First-principles data

ZrO₂, slab cut parallel to the (100) plane, t ≈ 9 Å, outermost Zr atoms replaced with Ti by WC → CBM depth below vacuum 4.33 eV
SnSi₅C₆ in #157 by SevenNet-l3i5 (machine-learned potential) → E_f -0.05 eV atom⁻¹
CoNiGeSi in #26 by GGA-PBEsol → electronic density of states near the Fermi level (within about 0.2 eV) 0.335 states/eV per atom
Ge5SiP6 in Cm, sheet, 1 layer by MACE-MPA-0+D3(BJ) (machine-learned potential) → cleavage energy Ecl 0.57 J m⁻²
alpha-SnO in P4/nmm, neutral O vacancy, under -0.75% of biaxial strain in the (001) plane, 32-atom cell, O-rich by PBE+D3(BJ) → energy of formation 3.82 eV
InGa3P4 in Cm, (010) surface, 5.9 Å film by GGA-PBEsol → specific surface energy 0.85 J m⁻²
Tl₃NSe₃ in #160 by PET-MAD-S 1.6 (machine-learned potential) → mean atomic volume 26.5 Å³ per atom
Na₄TlCl₄Br in #166 by GGA-PBEsol → ΘD (elastic) 217.9 K
Ge₂SeS, freestanding sheet by GGA-PBE → E_f -0.22 eV atom⁻¹
Sb2Se3 in Pnma by HSE06+D3(BJ) → computed Eg (direct) 1.274 eV; vs observed: smallest direct gap 1.17 eV (orthorhombic, 298 K)
PdTeSe in #156 by LDA → electronic density of states near the Fermi level (within about 0.4 eV) 0.408 states/eV per atom
zinc-blende InP in #216, Sn_P, 1 in every 16 substituted by GGA-PBEsol → lattice parameter a 5.917 Å, average distance from the dopant site to its 4 nearest neighbors 2.719 Å, change in average atomic volume 2.002 %
YMn₆Sn₆ in #191 by revPBE → computed Eg 0.00 eV
WMoN₂ in #194, V_Mo[0], cell size N_atoms = 32 by GGA-PBE → electronic density of states near the Fermi level (within about 0.4 eV) 0.369 states/eV per atom
In₂Ga₂SSe₃ in #156, S_Se[0] (site 1 of 3), (0001) biaxial strain ε = -0.5%, 32-atom cell, relative to the pure elements by PET-MAD-S 1.6+D3(BJ) (machine-learned potential) → energy of formation -0.30 eV
AlN in #187, freestanding sheet, 1L by LDA → CBM depth below vacuum 2.61 eV; vs observed: AlN (wurtzite, P63mc): electron affinity 1.9 eV (298 K)
SnGeO₄ in #30, V_O[0] (next to 1 Ge and 2 Sn), 24-atom simulation cell, with respect to the elemental phases by PBE+D3 (remark: doubtful: it includes the strain energy of another functional's geometry) → energy of formation 3.36 eV
Al5P2As2Sb in Imm2, (010) surface, 6.0 Å film by HSE → ionisation energy 5.27 eV
Ta in #229 by LDA (VWN) → electronic density of states near the Fermi level (within about 0.2 eV) 1.321 states/eV per atom, average band velocity magnitude at EF 6.128 10⁵ m/s
orthorhombic GeS in Pnma, sheet, 3 layers by GGA-PBEsol → ionisation energy 4.92 eV; vs observed: GeS (orthorhombic (GeS-type, Pnma)): ionisation energy 5.7 eV (photoemission)
Bi3SbTe6 in Cm by HSE06@PBE → computed largest energy gap near the Fermi level 0.451 eV, computed HOMO-LUMO energy gap ΔEHL 0.451 eV
TaWSe₂Te₂ in #156, N_Se (next to 3 W), biaxial ε∥ = +2% on (0001), 12.5% N by rev-vdW-DF2 → lattice parameter a 3.557 Å, cell length c 13.37 Å, average distance from the dopant site to its 3 nearest neighbors 2.015 Å, change in average atomic volume -0.425 %
cubic SnTe, V_Te[0], Te-rich limit, 32-atom supercell by PET-OMat-S (machine-learned potential) → energy of formation 1.78 eV
K₂WBr₅Cl in #107 by PET-OMat-S (machine-learned potential) (remark: doubtful: the cell and its end members may not have kept one structure) → energy of mixing ΔE_mix (reference states: K₂WCl₆ and K₂WBr₆, both in space group Fm3̄m) 1.304 meV per atom